Calculations on CaGeTe$_2$ in P4/mmm with vdW-DF3-opt2 yield an average volume per atom of 29.2 Å³ per atom. With r2SCAN meta-GGA, we obtain for CsRb4I5 in Immm an average volume per atom of 52.4 Å³ per atom. Calculations on AuCu$_2$In intermetallic in I-4m2 with PET-OMat-S (machine-learned potential) yield an average volume per atom of 15.8 Å³ per atom. Calculations on ordered Sr$_{0.5}$Ca$_{0.5}$SO$_4$ in R-3 with r2SCAN-L yield an average volume per atom of 12.8 Å³ per atom. Calculations on SrMgIn$_2$ intermetallic in Fm-3m with MACE-MPA-0 (machine-learned potential) yield an average volume per atom of 28.0 Å³ per atom. Calculations on gold copper vanadium telluride (Au$_2$CuVTe$_4$) in P-42m with r2SCAN+SOC yield an average volume per atom of 28.6 Å³ per atom. With PET-MAD-S 1.6 (machine-learned potential), we obtain for TlGaPAs in R3m an average volume per atom of 25.2 Å³ per atom. With PET-OMat-S+D3(BJ) (machine-learned potential), we obtain for ordered In$_{0.75}$Ga$_{0.25}$As$_{0.25}$P$_{0.25}$Sb$_{0.5}$ in Cm an average volume per atom of 29.3 Å³ per atom. With DFT (PBEsol), we obtain for zinc nickel arsenide (Zn$_2$Ni$_3$As) in R-3m an average volume per atom of 12.4 Å³ per atom. With SG4, we obtain for CsKNaLuF$_6$ in I-4 an average volume per atom of 17.5 Å³ per atom. With PET-MAD-S 1.6+D3(BJ) (machine-learned potential), we obtain for SrN$_3$I in P2$_1$/m an average volume per atom of 20.2 Å³ per atom. With DFT (PBEsol), we obtain for MoAs2 in C2/m an average volume per atom of 16.6 Å³ per atom. As measured, MoAs2 (C2) has a volume of 16.77 Å³/atom (diffraction). Calculations on scandium hafnium nitride (ScHfN$_2$) in R-3m with HSE06 hybrid DFT yield an average volume per atom of 11.4 Å³ per atom. With TPSS, we obtain for rubidium sodium oxide (RbNaO) in R-3m (remark: doubtful: it relaxed to a cell whose proportions differ from the given one's by over 8%) an average volume per atom of 24.5 Å³ per atom. Calculations on manganese nickel fluoride (MnNiF$_6$) in R-3 with r2SCAN meta-GGA yield an average volume per atom of 11.4 Å³ per atom. Calculations on tungsten molybdenum silicide (WMoSi) in Pmmn with r2SCAN meta-GGA yield an average volume per atom of 14.9 Å³ per atom.